DFT results

Q: What does AM05 give for anti-CdCl2-type Y2C?
A: The V/N is 22.4 Å³/atom.
In the lab, it shows a volume of 22.71 Å³/atom (diffraction).

Task: estimate the r²SCAN result for Cs4PtO4 [C2/m] ((001) in-plane biaxial strain of +3%).
Answer: a-axis lattice constant 10.60 Å, lattice parameter b 6.915 Å, c 6.585 Å, density 5.740 g/cm³, mean nearest-neighbour distance 2.402 Å and shortest O nearest-neighbour distance 1.952 Å

Task: estimate the rVV10 result for C4H4N8 [P21/c] (at 6 GPa) (remark: without LO-TO splitting).
Answer: top zone-centre optical mode 3251 cm⁻¹

Task: estimate the r²SCAN result for Zr4HfC4 [I4/m].
Answer: density 7.544 g/cm³, mean nearest-neighbour distance 2.245 Å, a-axis lattice constant 7.447 Å, c 4.695 Å and mean Hf-site bond distance (CN = 4) 2.311 Å

Task: estimate the PBEsol result for BaAgCl6 [C2/m].
Answer: V/N 25.1 Å³/atom

Task: estimate the r2SCAN+rVV10 result for Co2N [Pbcn].
Answer: DOS near E_F (about ±0.4 eV) 0.925 states/eV per atom

Q: What does HSE06+D3 give for CS2 [Pa-3]?
A: The single-crystal elastic constant C44 is 2.04 GPa and the isotropic Poisson ratio (VRH) is 0.288.

Q: What does revM11 give for Rb2K2AgAuP2 [Pm]?
A: The calculated VBM–CBM gap is 5.71 eV.

Q: What does PBEsol give for Y3PS2 [C2/c]?
A: The DOS near E_F (about ±0.4 eV) is 0.354 states/eV per atom and the E − E(Immm ordering) is 0.098 meV per atom.

Q: What does MS-B86bl give for CaRuFeGe2 [I-4m2]?
A: The DOS near E_F (about ±0.2 eV) is 0.388 states/eV per atom, the spin polarisation in the vicinity of the Fermi level is -16.42 % and the largest on-site spin moment is 2.358 Bohr magnetons.

Q: What does r²SCAN give for B1 GaAs?
A: The incompressibility is 82 GPa.
In the lab, GaAs (cubic, F-43m) shows a bulk modulus of 75 GPa.

Task: estimate the r²SCAN result for B3 BeS ((111) in-plane biaxial strain of -0.75%).
Answer: V/N 14.3 Å³/atom

Q: What does r2SCAN+SOC give for Li3PuO4 [I4/mmm]?
A: The total magnetic moment per atom is 0.36 μB per atom.

Q: What does HSE06 give for Ga4B3As7 [R3]?
A: The calculated minimum direct energy gap is 2.622 eV.

Q: What does PBEsol give for NaBaHfNbO6 [F-43m]?
A: The V/N is 13.4 Å³/atom.

Q: What does HSE06 give for Sc8Te3Se [Amm2]?
A: The calculated VBM–CBM gap is 0.00 eV.

Q: What does GW (G₀W₀@HSE06) give for Pb2SnTiO6 [P4/mmm]?
A: The calculated VBM–CBM gap is 3.58 eV.

Q: What does r²SCAN give for W3Pd2 [I4/mmm]?
A: The ΔE_f is 0.16 eV atom⁻¹.

Q: What does TPSS give for ScP [P-6m2]?
A: The DOS near E_F (about ±0.2 eV) is 0.135 states/eV per atom.

Q: What does LDA give for C6H28N6S6Pb2 [P-1]?
A: The m_e* is 2.63 m_0.

Q: What does HSE06+D3 give for CH8AsN3O4 [P21/c] (at a pressure of 2 GPa)?
A: The calculated VBM–CBM gap is 5.74 eV.

Q: What does SevenNet-l3i5 (machine-learned potential) give for FePt8 [I4/mmm]?
A: The single-crystal elastic constant C44 is 91.08 GPa, the isotropic Poisson ratio (VRH) is 0.399, the longitudinal sound speed in the polycrystalline material is 4.348 km s⁻¹, the v_t (polycrystal) is 1.784 km s⁻¹ and the Debye temperature Θ_D from the average sound velocity is 243.7 K.

Task: estimate the r²SCAN result for HfZr3VO10 [R3m].
Answer: total magnetic moment per atom 0.07 μB per atom

Task: estimate the HLE16 result for InAl2As3 [Cm] (Imm2-ordered).
Answer: calculated VBM–CBM gap 1.37 eV